Simulation summary

Formula; Symmetry; System; Functional; Remark; Result; experimental value
rhombohedral NbN; R3m; -; DFT (PBEsol); -; "mean density of states in a window of roughly ±0.2 eV centred on E_F 0.470 states/eV per atom; Fermi-surface average of v_F 3.315 10⁵ m/s; direction-averaged Drude plasma frequency 3.977 eV; bare in-plane plasma frequency ω_p,ab 4.457 eV; intraband plasma energy for polarisation parallel to the c axis 2.776 eV; ⟨ρλ⟩ (orientational average) 13.41 10⁻¹⁶ Ω m²"; NbN (Fm-3m): plasma energy = 9.15 eV (film, Drude-Lorentz fit to a published dielectric function), plasma energy = 8.89 eV (film, Drude-Lorentz fit to a published dielectric function)
tetragonal NiPtCu8; P4/m; +1.6% (001) biaxial strain, out-of-plane dimension fixed; DFT (PBEsol); doubtful; mean density of states in a window of roughly ±0.2 eV centred on E_F 0.462 states/eV per atom; -
tetragonal WPd2; I4/mmm; -; TM; -; volume per atom 15.0 Å³ per atom; -
Y2InSbO7; Ama2; -; DFT (PBEsol); -; ΔH_f -2.56 eV atom⁻¹; -